Computed values

Mn2GeWO6 (P-1) | HSE06 | calculated bandgap 1.51 eV
spinel zinc thiochromite (Fd-3m, cubic) | r2SCAN | bulk modulus B_0 96 GPa [experiment: bulk modulus = 96 GPa (300 K, synchrotron powder XRD in a diamond anvil cell with helium)]
Pr2Cd3Sb4 (Cmcm, orthorhombic), NM calculation | r2SCAN+rVV10 | density 7.69 g/cm³ | density of states at the Fermi energy 0.471 per eV per atom
RuSbO4 (I41md, tetragonal) | HSE06 | calculated lowest direct bandgap 1.93 eV